DFT results

Crystal	Symmetry	System	Method	Result	measured
Cr2KNaSe4	C2/m, No. 12	no spin	DFT (PBEsol)	cell parameter a 15.06 angstrom; lattice constant b 3.450 angstrom; lattice parameter c 6.005 angstrom; density 5.160 g/cm³; average nearest-neighbor distance ⟨dNN⟩ 2.529 angstrom	-
Ba2TaIrO6	P4/mmm	-	r2SCAN meta-GGA	cell parameter a 4.109 angstrom; lattice parameter c 8.031 angstrom; density 9.110 g/cm³; average nearest-neighbor distance ⟨dNN⟩ 2.162 angstrom; shortest Ta nearest-neighbour distance 1.947 angstrom; maximum first-shell Ta–neighbour separation r_max 2.054 angstrom	-
C5Ta4V	R-3m, No. 166	-	DFT (PBEsol)	cell parameter a 3.108 angstrom; lattice parameter c 37.76 angstrom; density 13.16 g/cm³; average nearest-neighbor distance ⟨dNN⟩ 2.181 angstrom	-
BaGa2H2	P-3m1, No. 164	-1.5% uniaxial strain along [0001]	r2SCAN meta-GGA	cell parameter a 4.524 angstrom; lattice parameter c 4.882 angstrom; density 5.350 g/cm³; average nearest-neighbor distance ⟨dNN⟩ 1.874 angstrom; shortest Ba nearest-neighbour distance 2.683 angstrom; maximum first-shell Ba–neighbour separation r_max 2.683 angstrom	unstrained BaGa2H2 (P-3m1): a = 4.529, c = 4.899 Å (diffraction)
ordered Ge0.2Si0.8	R3m, No. 160	+1.5% uniaxial strain along [11-20]	DFT (PBEsol)	cell parameter a 3.875 angstrom; lattice parameter c 47.25 angstrom; density 2.971 g/cm³; average nearest-neighbor distance ⟨dNN⟩ 2.359 angstrom; shortest Si nearest-neighbour distance 2.347 angstrom; maximum first-shell Si–neighbour separation r_max 2.402 angstrom	-
NiPtZr2	Amm2, No. 38	-0.75% biaxial strain in the (001) plane	DFT (PBEsol)	cell parameter a 4.105 angstrom; lattice constant b 3.345 angstrom; lattice parameter c 10.15 angstrom; density 10.39 g/cm³; average nearest-neighbor distance ⟨dNN⟩ 2.697 angstrom; shortest Ni nearest-neighbour distance 2.692 angstrom	-
HgO3Pb	R32, No. 155	-2% biaxial strain in the (0001) plane	r2SCAN meta-GGA	cell parameter a 5.725 angstrom; lattice parameter c 15.26 angstrom; density 10.48 g/cm³; average nearest-neighbor distance ⟨dNN⟩ 2.197 angstrom; shortest Hg nearest-neighbour distance 2.238 angstrom; maximum first-shell Hg–neighbour separation r_max 2.238 angstrom	-
GeNbSiTa	Pmm2, No. 25	-	DFT (PBEsol)	cell parameter a 3.206 angstrom; lattice constant b 8.114 angstrom; lattice parameter c 4.953 angstrom; density 9.655 g/cm³; average nearest-neighbor distance ⟨dNN⟩ 2.664 angstrom; shortest Si nearest-neighbour distance 2.645 angstrom	-
Se8W3Zr	Pmm2, No. 25	+1% uniaxial strain along [001]	PBE+D3(BJ)	cell parameter a 3.343 angstrom; lattice constant b 12.67 angstrom; lattice parameter c 5.903 angstrom; density 8.462 g/cm³; average nearest-neighbor distance ⟨dNN⟩ 2.557 angstrom; shortest Se nearest-neighbour distance 2.544 angstrom	-
AsIn4N2P	Pm, No. 6	-	DFT (PBEsol)	cell parameter a 6.475 angstrom; lattice constant b 3.827 angstrom; lattice parameter c 6.678 angstrom; density 5.952 g/cm³; average nearest-neighbor distance ⟨dNN⟩ 2.277 angstrom; angle β between the conventional lattice vectors a and c 90.10 deg	-
α-Ta2C	P-3m1	-1.2% biaxial strain in the (0001) plane	DFT (PBEsol)	cell parameter a 3.060 angstrom; lattice parameter c 4.959 angstrom; density 15.44 g/cm³; average nearest-neighbor distance ⟨dNN⟩ 2.169 angstrom; shortest C nearest-neighbour distance 2.169 angstrom; maximum first-shell C–neighbour separation r_max 2.169 angstrom	unstrained Ta2C (CdI2 type (C6), P-3m1): a = 3.1, c = 4.94 Å; unstrained Ta2C (P-3m1): density = 15.1 g/cm³ (298 K)
Ge2PbSn	Pmn21, No. 31	-2% biaxial strain in the (001) plane	r2SCAN meta-GGA	cell parameter a 4.315 angstrom; lattice constant b 8.643 angstrom; lattice parameter c 6.352 angstrom; density 6.605 g/cm³; average nearest-neighbor distance ⟨dNN⟩ 2.659 angstrom; shortest Pb nearest-neighbour distance 2.711 angstrom	-